Simulation summary

δ-H$_2$Nb was studied in DFT (r2SCAN), where its average volume per atom equals 7.8 Å³/atom. Experimentally, H2Nb (Fm-3m) has a volume of 7.92 Å³/atom (diffraction). Within DFT (r2SCAN), orthorhombic HfO$_5$Y$_2$ (space group Pnma, no. 62) is found to have an average volume per atom of 13.7 Å³/atom. Within DFT (r2SCAN), tetragonal N$_{11}$Si$_6$Y$_3$ (space group P4bm, no. 100) is found to have an average volume per atom of 11.9 Å³/atom. Within r2SCAN+U, TaVO4 (space group P21/c) is found to have an average volume per atom of 11.1 Å³/atom. Within r2SCAN+U, orthorhombic GdNiO$_3$ (space group Pnma, no. 62) is found to have an average volume per atom of 10.8 Å³/atom. Within r2SCAN+rVV10, orthorhombic Mn$_3$Rb$_2$S$_4$ (space group Ibam, no. 72) is found to have an average volume per atom of 24.0 Å³/atom. monoclinic Mn$_4$O$_8$Sr (space group C2/m, no. 12) was studied in r2SCAN+U, where its average volume per atom equals 13.9 Å³/atom. cubic perovskite Cl$_3$MnRb was studied in r2SCAN+U, where its average volume per atom equals 26.1 Å³/atom. triclinic Cr$_3$F$_8$In$_2$ (space group P$\bar{1}$, no. 2) was studied in r2SCAN+U+rVV10, where its average volume per atom equals 16.8 Å³/atom. Within DFT (r2SCAN), monoclinic Ba$_2$F$_8$Sn (space group C2/m, no. 12) is found to have an average volume per atom of 18.4 Å³/atom. triclinic Ag$_3$F$_{14}$Hf$_2$ (space group P$\bar{1}$, no. 2) was studied in DFT (r2SCAN), where its average volume per atom equals 14.8 Å³/atom. As measured, Ag3F14Hf2 (C2/m) has a volume of 14.76 Å³/atom (diffraction). monoclinic CrCuP$_2$Se$_6$ (space group C2, no. 5) was studied in r2SCAN+rVV10, where its average volume per atom equals 22.2 Å³/atom. Ca2FeO3Cl (space group P4/nmm) was studied in r2SCAN+U, where its average volume per atom equals 14.4 Å³/atom. In experiments on it, the volume is 14.44 Å³/atom (diffraction). Within DFT (r2SCAN), PtSbSe (space group P213) is found to have an average volume per atom of 21.7 Å³/atom. Within DFT (r2SCAN), orthorhombic GaHo$_3$S$_6$ (space group Cmc2$_1$, no. 36) is found to have an average volume per atom of 22.5 Å³/atom. rhombohedral Nb$_2$O$_6$Sn (space group R3m, no. 160) was studied in DFT (r2SCAN), where its average volume per atom equals 13.9 Å³/atom. When Nb2O6Sn (C2/c) is measured, the volume is 12.87 Å³/atom (diffraction). tetragonal CaO$_4$Ru (space group I4$_1$/amd, no. 141) was studied in DFT (r2SCAN), where its average volume per atom equals 14.7 Å³/atom. Within DFT (r2SCAN), cubic ordered GaAs$_{0.75}$P$_{0.25}$ (space group P$\bar{4}$3m, no. 215) is found to have an average volume per atom of 22.1 Å³/atom. Within r2SCAN+rVV10, NaCl-type AsCe is found to have an average volume per atom of 27.7 Å³/atom. Experimentally, it has a volume of 27.82 Å³/atom (diffraction). tetragonal AgAlSe$_4$Sn (space group I$\bar{4}$, no. 82) was studied in r2SCAN+rVV10, where its average volume per atom equals 26.7 Å³/atom. monoclinic SeTeW (space group C2/m, no. 12) was studied in r2SCAN+rVV10, where its average volume per atom equals 23.9 Å³/atom. Hf3N4 (space group Fd-3m) was studied in DFT (r2SCAN), where its average volume per atom equals 13.2 Å³/atom. Experimentally, Hf3N4 (I-43d) has a volume of 10.75 Å³/atom (diffraction). Ag2NiF4 (space group Pbam) was studied in r2SCAN+U, where its average volume per atom equals 12.9 Å³/atom. monoclinic Se$_4$V$_3$ (space group C2/m, no. 12) was studied in DFT (r2SCAN), where its average volume per atom equals 19.4 Å³/atom. In the lab, Se4V3 (C2/m) shows a volume of 18.24 Å³/atom (diffraction). rhombohedral N$_2$Y$_3$ (space group R$\bar{3}$m, no. 166) was studied in r2SCAN+rVV10, where its average volume per atom equals 18.3 Å³/atom. Within DFT (r2SCAN), monoclinic C$_3$Cr$_2$Y$_2$ (space group C2/m, no. 12) is found to have an average volume per atom of 13.5 Å³/atom. orthorhombic ordered Hg$_{0.5}$Zn$_{0.5}$S (space group Pmn2$_1$, no. 31) was studied in DFT (r2SCAN), where its average volume per atom equals 22.5 Å³/atom. orthorhombic As$_2$Sc$_3$Se (space group Immm, no. 71) was studied in DFT (r2SCAN), where its average volume per atom equals 20.5 Å³/atom. Within DFT (r2SCAN), tetragonal Ba$_4$Nb$_3$O$_{10}$ (space group I4/mmm, no. 139) is found to have an average volume per atom of 14.8 Å³/atom. Ba2Ca2Cu3HgO8 (space group P4/mmm) was studied in DFT (r2SCAN), where its average volume per atom equals 14.9 Å³/atom. Within DFT (r2SCAN), BaTi2O5 (space group C2/m) is found to have an average volume per atom of 12.7 Å³/atom. Measurements on BaTi2O5 (C2/m) find a volume of 12.68 Å³/atom (diffraction). Ca4CoO6 (space group R-3c) was studied in r2SCAN+U, where its average volume per atom equals 12.1 Å³/atom.